Formula  Symmetry  Case  Theory  Remark  Result  measured
rhombohedral PtCu₃  R3̄m, no. 166  -  HSE06 hybrid DFT  -  E_form -0.11 eV atom⁻¹  PtCu3 (Pm-3m): formation enthalpy -43.19 kJ/mol, or -0.1119 eV/atom (powder, direct synthesis calorimetry)
In4SnO8  C2/m  -  GGA-PBEsol  -  cell volume per atom 14.3 Å3/atom  -
orthorhombic MgMn₂NAs  Cmcm, no. 63  -  optB88-vdW  -  density of electronic states g(E) within roughly 0.2 eV on either side of the Fermi level 0.880 states/eV per atom  -
tetragonal HfZr₂Ru₃  P4/mmm, no. 123  -  GGA-PBEsol  -  min. optical phonon freq. at Γ (imag. as negative) 79.53 cm⁻¹  -
HfSnO4  I-4m2  -  RPA@r²SCAN  -  E_form -2.77 eV atom⁻¹  -
YPd2Al3  P6/mmm  +1.5% biaxial strain in the (10-10) plane  GGA-PBEsol  -  min. optical phonon freq. at Γ (imag. as negative) 111.1 cm⁻¹  -
tetragonal YOF  P4/nmm  +3% shear strain between [110] and [001]  HLE16  -  computed lowest direct band-gap energy E_dir 6.265 eV  unstrained YOF (R-3m): band gap 7.2 eV (powder)
cubic ZnCd₂  Fm3̄m, no. 225  -  GGA-PBEsol  without LO-TO splitting  highest optical phonon frequency at Γ 154 cm⁻¹  -
orthorhombic TaMoNiPt  Pmmm, no. 47  -  GGA-PBEsol  -  density of electronic states g(E) within roughly 0.2 eV on either side of the Fermi level 0.753 states/eV per atom; Fermi velocity averaged over the Fermi surface 3.767 10⁵ m/s; GH 115.6 GPa; Young's modulus (Voigt–Reuss–Hill average) 302.7 GPa; ν (Hill average) 0.309; longitudinal sound speed in the polycrystalline material 5.225 km/s  -
orthorhombic ScGa₂AlN₄  Amm2, no. 38  -  r2SCAN meta-GGA  -  E_form -1.14 eV atom⁻¹  -
rhombohedral HfTiSnS₆  R3, no. 146  -  r²SCAN+D3(BJ)  -  harmonic average of the effective mass of holes over crystal directions 0.767 m_e  -
L10 VIr  P4/mmm, no. 123  -  GGA-PBEsol  -  density of electronic states g(E) within roughly 0.2 eV on either side of the Fermi level 1.072 states/eV per atom; Fermi velocity averaged over the Fermi surface 4.515 10⁵ m/s  -
orthorhombic Zr₄CN₃  Amm2, no. 38  -  GGA-PBEsol  -  density of electronic states g(E) within roughly 0.2 eV on either side of the Fermi level 0.645 states/eV per atom; GH 100.8 GPa; Young's modulus (Voigt–Reuss–Hill average) 263.6 GPa; ν (Hill average) 0.307; longitudinal sound speed in the polycrystalline material 7.172 km/s; vt (polycrystal) 3.783 km/s  -
Hg2MoWO8  C2  -  TASK  -  electron effective mass 0.86 m_e  -
cubic Mn₂CoAl  F4̄3m, no. 216  shear strain of +1.5% between the [110] and [001] directions  GGA-PBEsol  doubtful; without LO-TO splitting  highest optical phonon frequency at Γ 388 cm⁻¹  -
monoclinic Ca₄TeSI₂  P2/m, no. 10  constrained to the Ba₄TeSI₂ lattice  HSE06 hybrid DFT  -  computed band gap 0.00 eV  -
orthorhombic AcBr₂I  Cmcm, no. 63  +3% uniaxial strain parallel to [010]  GGA-PBEsol  -  strain energy per atom 2.022 meV atom⁻¹; stress along the uniaxial loading direction (positive for tension) 0.561 GPa  -
orthorhombic Ca₂RhPdGa  Imm2, no. 44  -  GGA-PBEsol  -  E_form -0.68 eV atom⁻¹  -
tetragonal Ta₂MoCo  P4/mmm, no. 123  -  BEEF-vdW  -  cell volume per atom 15.7 Å3/atom  -
rhombohedral Be₃CdZn₃Te₇  R3m, no. 160  -  r²SCAN+D3(BJ)-ATM  -  harmonic average of the effective mass of holes over crystal directions 0.434 m_e  -
rock-salt gallium monotelluride  -  biaxial ε∥ = +0.75%, (001) plane  HSE06 hybrid DFT  without LO-TO splitting  highest optical phonon frequency at Γ 104 cm⁻¹  unstrained GaTe (C2/m): highest zone-centre phonon 284 cm⁻¹ (Raman scattering)
tetragonal TaGaP  P4/nmm, no. 129  constrained to the TaSiP lattice  HSE03  -  density of electronic states g(E) within roughly 0.2 eV on either side of the Fermi level 0.301 states/eV per atom  -
trigonal CaMn₂As₂  P3̄m1, no. 164  biaxial ε∥ = +1%, (0001) plane  r²SCAN+SOC  not the ground state  total magnetic moment per atom 1.97 Bohr magnetons per atom  -
monoclinic HgZn₃S₂Se₂  Pm, no. 6  -  HSE06 hybrid DFT  -  E_form -0.74 eV atom⁻¹  -